ZnAl₂Se₂S₂ (P-42m); SevenNet-l3i5 (machine-learned potential); volume: 22.8 Å^3/atom
Mg₃PdGa₂Al₃ (P31m), neutral Ga-site vacancy, supercell size: 27 atoms; HSE06 hybrid DFT; density of states within about 0.4 eV of the Fermi energy: 0.295 states/eV per atom
ZrMoN₂ (P-6m2), F-on-N substitution (next to 3 Mo and 2 Zr), 1/16 substitution; r2SCAN meta-GGA; density of states within about 0.4 eV of the Fermi energy: 0.404 states/eV per atom
Ru4Al5Ge (Cmmm); PET-OMat-S (machine-learned potential); polycrystalline shear modulus in the Voigt-Reuss-Hill approximation: 86.28 GPa; Young's modulus (Voigt–Reuss–Hill average): 222.7 GPa; maximum zone-centre phonon frequency ω_max of the modelled cell: 394.7 1/cm; enthalpy of mixing ΔH_mix from the I4/mmm end members Ru₂Al₃ and Ru₂Ge₃: -30.69 meV atom⁻¹; Poisson's ratio from the Hill-averaged bulk and shear moduli: 0.290; v_L (polycrystal): 6.312 km s⁻¹
Ba₂AlTaO₆ (Fm-3m), neutral H interstitial, supercell size: 40 atoms; HSE06 hybrid DFT; calculated largest spacing between adjacent energy levels near the Fermi level: 4.937 eV; calculated HOMO-LUMO gap: 0.000 eV
Mg₄Pt₂Ag(10-11) surface (R-3m), 11.5 Å thick film; LDA+SOC (remark: doubtful); density of states within about 0.2 eV of the Fermi energy: 0.358 states/eV per atom
BiGaSnTe (R3m); r2SCAN+D3(BJ); volume: 34.0 Å^3/atom
CuAgAs2O4 (P1); PBEsol+D3(BJ) (remark: doubtful: it includes the strain energy of another functional's geometry); formation energy from the elements: -0.71 eV atom⁻¹
In₄Ga₄Se₇Te (P1), neutral Te-on-In antisite defect (site 4 of 4), supercell size: 32 atoms; rVV10; total spin moment m_s of the cell: 0.999 Bohr magnetons; maximum local spin moment: 0.297 Bohr magnetons
CBiO3, sheet; r2SCAN+D4; conduction band minimum below the vacuum level: 2.77 eV
MgZnO2 (P-4m2), (100) surface, 8.1 Å film; r2SCAN+D3(BJ)-ATM; surface energy per unit area: 1.47 J m-2
Ca₂CuZn₄Ge₃ (P-4m2); HSE06 hybrid DFT; density of states within about 0.4 eV of the Fermi energy: 0.217 states/eV per atom
LaAu₂AgAl₂(10-10) surface (P-3m1), 11.5 Å thick film; r2SCAN meta-GGA; surface energy per unit area: 1.36 J m-2
Mn₂IrPtSn₂ (P-4m2); TM; volume: 19.0 Å^3/atom
Ruddlesden-Popper Sr₂TiO₄ (I4/mmm), Sc-on-Sr substitution, 1/10 substitution; HSE06 hybrid DFT; calculated largest spacing between adjacent energy levels near the Fermi level: 3.394 eV; calculated HOMO-LUMO gap: 0.000 eV [experimental value: undoped Sr2TiO4 (I4/mmm): band gap 3.52 eV (powder, 295 K, diffuse reflectance)]
ordered PbS₀.₅Te₀.₅(11-20) surface (R3m), 6.4 Å thick film; DFT-LDA; surface energy per unit area: 0.41 J m-2
Pt₅ZnAl₂ (Cmmm), neutral Zn-site vacancy, supercell size: 32 atoms; HSE03; density of states within about 0.4 eV of the Fermi energy: 0.275 states/eV per atom
Nb₂GaN(11-20) surface (P6₃/mmc), 7.8 Å thick film; optPBE-vdW; density of states within about 0.2 eV of the Fermi energy: 0.677 states/eV per atom
YSc₄N₅(100) surface (C2/m), 4.6 Å thick film; r2SCAN meta-GGA; calculated band-gap energy: 0.00 eV
Fe₂Al₃ (I4/mmm), neutral Fe-site vacancy, supercell size: 25 atoms; DFT (PBEsol); density of states within about 0.4 eV of the Fermi energy: 0.896 states/eV per atom; total spin moment m_s of the cell: 0.001 Bohr magnetons; maximum local spin moment: 0.000 Bohr magnetons
Hg₃Se₂Cl₂ (I2₁3), As-on-Se substitution, 1/8 substitution; SevenNet-0 (machine-learned potential); ΔE_sub: 0.40 eV
LaAuS₂ (Pbcm), P-on-S substitution (5-fold site), 1/16 substitution; r2SCAN+rVV10; total spin moment m_s of the cell: 1 Bohr magnetons; maximum local spin moment: 0.245 Bohr magnetons
ScCoCuSn (F-43m), neutral Cu-site vacancy, supercell size: 32 atoms; r2SCAN+rVV10; spin polarization near E_F: -48.49 %; total spin moment m_s of the cell: 10.98 Bohr magnetons; maximum local spin moment: 1.725 Bohr magnetons
WInO₄ (P2₁/c); DFT (PBEsol); volume: 12.1 Å^3/atom